* MnZn (space group Pm-3m), +2% biaxial strain in the (110) plane: r²SCAN density of states within about 0.2 eV of the Fermi level 0.454 states/eV per atom, mean Fermi velocity 6.742 10⁵ m/s, spin polarisation near the Fermi level -39.60 %, largest spin moment on one atom 3.908 μB [experimental value: unstrained Mn0.50Zn0.50 (alloy, β1, CsCl type, Pm-3m): ordered moment 3.4 μB (for Mn, canted, total Mn moment, neutron diffraction)]
* Sn2GeGa5 (space group P3m1, No. 156): MS2 density of states within about 0.2 eV of the Fermi level 0.425 states/eV per atom
* CrCdSTe (space group P3m1): r²SCAN density of states within about 0.2 eV of the Fermi level 0.390 states/eV per atom, mean Fermi velocity 3.765 10⁵ m/s, spin polarisation near the Fermi level 36.32 %, largest spin moment on one atom 3.618 μB
* Co7Mn (space group P4/mmm, No. 123), +3% equibiaxial strain in (001): GGA-PBEsol density of states within about 0.2 eV of the Fermi level 1.251 states/eV per atom, spin polarisation near the Fermi level -61.83 %, largest spin moment on one atom 2.870 μB, energy relative to the unstrained cell 9.744 meV/atom, mean in-plane stress, positive in tension 5.386 GPa
* Mn2PdCo3 (space group P3m1, No. 156): r²SCAN density of states within about 0.2 eV of the Fermi level 0.888 states/eV per atom, spin polarisation near the Fermi level -23.69 %, largest spin moment on one atom 2.341 μB
* Hf2Zr3Al (space group R32): GGA-PBEsol density of states within about 0.2 eV of the Fermi level 0.896 states/eV per atom
* Li2Fe2PAs (space group P4mm), +2% biaxial strain in the (110) plane: r²SCAN density of states within about 0.2 eV of the Fermi level 0.520 states/eV per atom
* Ni2GeSi (space group Pmc21), on the lattice of Pt2GeSi: GGA-PBE density of states within about 0.2 eV of the Fermi level 0.409 states/eV per atom
* Mn2YBaO5 (space group P4/mmm, No. 123), -1.2% [001] uniaxial strain: GGA-PBEsol (remark: not the ground state) density of states within about 0.2 eV of the Fermi level 0.301 states/eV per atom, spin polarisation near the Fermi level -1.63 %, largest spin moment on one atom 3.350 μB, energy relative to the unstrained cell 0.134 meV/atom, uniaxial stress, positive in tension -0.378 GPa [experimental value: unstrained Mn2YBaO5 (P4/nmm): ordered moment 3.91 μB (for Mn, powder neutron diffraction)]
* Cu4Au3 (space group Imm2, No. 44), +2% equibiaxial strain in (001): r²SCAN+rVV10 density of states within about 0.2 eV of the Fermi level 0.273 states/eV per atom
* rock salt scandium antimonide, +2% [001] uniaxial strain, lateral dimensions fixed: DFT-LDA density of states within about 0.2 eV of the Fermi level 0.189 states/eV per atom, mean Fermi velocity 6.803 10⁵ m/s, energy relative to the unstrained cell 4.786 meV/atom, uniaxial stress, positive in tension 3.220 GPa
* TaN (tantalum mononitride) (space group P63/mmc, No. 194): PBE+SOC density of states within about 0.2 eV of the Fermi level 0.223 states/eV per atom
* AuBiS2 (space group P3m1): GGA-PBE density of states within about 0.2 eV of the Fermi level 0.256 states/eV per atom, mean Fermi velocity 5.158 10⁵ m/s
* GaMn2P3 (space group P-6m2, No. 187), at a pressure of 9 GPa: GGA-PBEsol density of states within about 0.2 eV of the Fermi level 0.761 states/eV per atom, spin polarisation near the Fermi level -19.22 %, largest spin moment on one atom 0.212 μB
* MoVS4, sheet: PW91 density of states within about 0.2 eV of the Fermi level 0.525 states/eV per atom
* body-centered tetragonal indium: r²SCAN density of states within about 0.2 eV of the Fermi level 0.431 states/eV per atom, mean Fermi velocity 15.90 10⁵ m/s, elastic constant C11 44.51 GPa, elastic constant C12 40.19 GPa, elastic constant C13 39.53 GPa, elastic constant C33 49.82 GPa [experimental value: C11 45.35 GPa (bct, single crystal, 300 K), C12 39.44 GPa (tetragonal), C13 40.51 GPa (tetragonal), C33 44.4 GPa (single crystal, 293 K)]
* Nb2CAs MAX phase (space group P63/mmc, No. 194), +1.5% equibiaxial strain in (0001): r²SCAN density of states within about 0.2 eV of the Fermi level 0.315 states/eV per atom, energy relative to the unstrained cell 6.761 meV/atom, mean in-plane stress, positive in tension 5.170 GPa
* Co (cobalt) (space group Fm-3m, No. 225): r²SCAN density of states within about 0.2 eV of the Fermi level 0.645 states/eV per atom, mean Fermi velocity 5.393 10⁵ m/s, spin polarisation near the Fermi level -60.78 %, largest spin moment on one atom 1.870 μB [experimental value: Co (cubic close-packed (fcc), nanocrystalline, Fm-3m): ordered moment 1.8 μB (film, 21.6 nm, for Co, 300 K, SQUID magnetometry)]
* δ-CuTi, +1.2% [100] uniaxial strain: GGA-PBEsol density of states within about 0.2 eV of the Fermi level 1.206 states/eV per atom, mean Fermi velocity 3.881 10⁵ m/s, energy relative to the unstrained cell -0.583 meV/atom, uniaxial stress, positive in tension -0.404 GPa
* Sn2Ni3Sb2 (space group Cm, No. 8): DFT-LDA density of states within about 0.2 eV of the Fermi level 0.401 states/eV per atom
* Al2Ba3Si2 (space group Immm, No. 71), (010) in-plane biaxial strain of +3%, no out-of-plane cell relaxation: GGA-PBE density of states within about 0.2 eV of the Fermi level 0.453 states/eV per atom
* Pd2CaP2 (space group I4/mmm, No. 139): GGA-PBE density of states within about 0.2 eV of the Fermi level 0.359 states/eV per atom
* ZnCaGeSb2 (space group P-6m2, No. 187), lattice fixed to that of CaZnGeAs2: rev-vdW-DF2 density of states within about 0.2 eV of the Fermi level 0.339 states/eV per atom
* SnGe (space group Fmmm), +2.4% shear strain between [100] and [010]: DFT-LDA density of states within about 0.2 eV of the Fermi level 0.391 states/eV per atom, mean Fermi velocity 8.841 10⁵ m/s
* Ti2Zr3N5 (space group C2/m, No. 12), +6.75% [001]/[010] shear strain: revPBE density of states within about 0.2 eV of the Fermi level 0.393 states/eV per atom
* Ni2PdRuGe4 (space group Pm, No. 6), -1.5% equibiaxial strain in (001): GGA-PBE density of states within about 0.2 eV of the Fermi level 0.321 states/eV per atom, energy relative to the unstrained cell 4.158 meV/atom, mean in-plane stress, positive in tension -3.071 GPa
* fluorite-type cobalt disilicide, +2% equibiaxial strain in (001): GGA-PBEsol density of states within about 0.2 eV of the Fermi level 0.350 states/eV per atom, mean Fermi velocity 7.282 10⁵ m/s, energy relative to the unstrained cell 7.257 meV/atom, mean in-plane stress, positive in tension 4.566 GPa
* rock salt mercuric telluride: GGA-PBEsol density of states within about 0.2 eV of the Fermi level 0.550 states/eV per atom, mean Fermi velocity 8.967 10⁵ m/s, shear modulus (Hill average) 21.40 GPa, Young's modulus (Hill average) 57.48 GPa, elastic constant C11 104.7 GPa, elastic constant C12 39.00 GPa [experimental value: HgTe (F-43m): shear modulus 14.6 GPa (290 K, Hill average from single-crystal stiffnesses), Young's modulus 39.4 GPa (290 K, Hill average from single-crystal stiffnesses)]
* Ti4InAlN2 (space group P-6m2), -2.4% biaxial strain in the (11-20) plane: DFT-LDA density of states within about 0.2 eV of the Fermi level 0.466 states/eV per atom
* W3V2C2N3 (space group Pm, No. 6), lattice fixed to that of Nb2W3C2N3: DFT-LDA density of states within about 0.2 eV of the Fermi level 0.223 states/eV per atom
* HfMgCu2Se4 (space group P-3m1, No. 164): GGA-PBE density of states within about 0.2 eV of the Fermi level 0.501 states/eV per atom
* Pt2TiSe6 (space group P-3m1, No. 164), -2.4% equibiaxial strain in (0001): PBE+D3(BJ) density of states within about 0.2 eV of the Fermi level 0.257 states/eV per atom, energy relative to the unstrained cell 12.54 meV/atom, mean in-plane stress, positive in tension -4.047 GPa